When Ti3Cu2Pd (P4/mmm) (on the lattice of Ti3Ir2Pd) is calculated with HSE06, the density of states within about 0.2 eV of the Fermi level is 0.955 states/eV per atom. When Ta2Nb7 (C2/m) (+2% biaxial strain in the (100) plane) is calculated with PBEsol, the lowest optical phonon at the zone centre (negative if imaginary) is 67.62 cm⁻¹. When Pd<sub>2</sub>In (R3m, rhombohedral) is calculated with LDA, the formation energy is -0.25 eV/atom. Experiment gives Pd2In (Pnma) a formation enthalpy of -181.2 kJ/mol (powder, 320 K, liquid-tin solution calorimetry). When Ga<sub>2</sub>AlAsN<sub>2</sub> (P3m1, trigonal) is calculated with HSE06, the calculated band gap is 0.00 eV. We ran r2SCAN+rVV10 on AgMnInTe<sub>3</sub> (P1, triclinic) ((100)-plane biaxial strain: +3%, cell clamped out of plane) and found that its net magnetic moment is 0.00 μB/atom. When RhAlCu<sub>6</sub> (P4/mmm, tetragonal) is calculated with r2SCAN, the density is 8.775 g/cm³, the mean distance to the nearest neighbour is 2.538 Å, the lattice constant a is 3.742 Å, the lattice constant c is 6.907 Å and the mean distance from the Al site to its 12 nearest neighbours is 2.569 Å. When SrMgAg<sub>2</sub> (R-3m, rhombohedral) is calculated with HSE06, the calculated band gap is 0.00 eV. When InGa<sub>3</sub>P<sub>3</sub>Sb (P3m1, trigonal) ((11-20) biaxial strain, ε = -0.8%) is calculated with r2SCAN, the energy relative to the unstrained cell is 1.164 meV/atom and the mean in-plane stress, positive in tension is -1.091 GPa. We ran LDA on MgCd<sub>2</sub>Hg<sub>2</sub>S<sub>5</sub> (Imm2, orthorhombic) and found that its calculated smallest direct gap is 0.431 eV. We ran PBEsol on Ga2Al3P5 (I-4m2) (remark: without LO-TO splitting) and found that its highest zone-center phonon frequency is 472 cm-1. We ran r2SCAN on CSi<sub>4</sub> (Imm2, orthorhombic) and found that its density is 2.651 g/cm³, its mean distance to the nearest neighbour is 2.051 Å, its lattice constant a is 3.501 Å, its lattice constant b is 17.64 Å, its lattice constant c is 5.045 Å and its mean distance from the C site to its 4 nearest neighbours is 1.972 Å. When WV<sub>2</sub>C<sub>3</sub> (Cm, monoclinic) is calculated with PBEsol (remark: without LO-TO splitting), the highest zone-center phonon frequency is 698 cm-1. When akimotoite (MgSiO<sub>3</sub>) (R-3, rhombohedral) (-1.5% strain applied along the [1-100] axis) is calculated with r2SCAN, the lattice constant a is 4.684 Å, the lattice constant c is 13.59 Å, the density is 3.835 g/cm³, the mean distance to the nearest neighbour is 1.803 Å, the shortest distance from Mg to its first shell of neighbours is 1.981 Å and the longest distance from Mg to its first shell of neighbours is 2.179 Å. In the lab, unstrained MgSiO3 (R-3) shows a = 4.729, c = 13.559 Å (diffraction). In the lab, unstrained MgSiO3 (ilmenite type, R-3) shows a density of 3.81 g/cm³ (from unit cell). When BaMgIn3 (I-4m2) (+1% biaxial strain in the (001) plane) is calculated with PBEsol (remark: without LO-TO splitting), the highest zone-center phonon frequency is 194 cm-1. When AgTlSe<sub>2</sub>O<sub>8</sub> (C2/m, monoclinic) is calculated with HSE06 (remark: doubtful), the hole mass (harmonic mean over directions) is 2.548 m_e. We ran PET-OMAD-S (machine-learned potential) on In<sub>2</sub>AlNSb<sub>2</sub> (I-4m2, tetragonal) (remark: doubtful: the cell is unstable against strain in DFT) and found that its elastic constant C44 is 30.07 GPa, its Poisson's ratio (Hill average) is 0.336, its Vickers hardness (empirical estimate) is 3.527 GPa, its longitudinal speed of sound in a polycrystal is 4.098 km/s, its transverse speed of sound in a polycrystal is 2.035 km/s and its elastic Debye temperature is 231.8 K.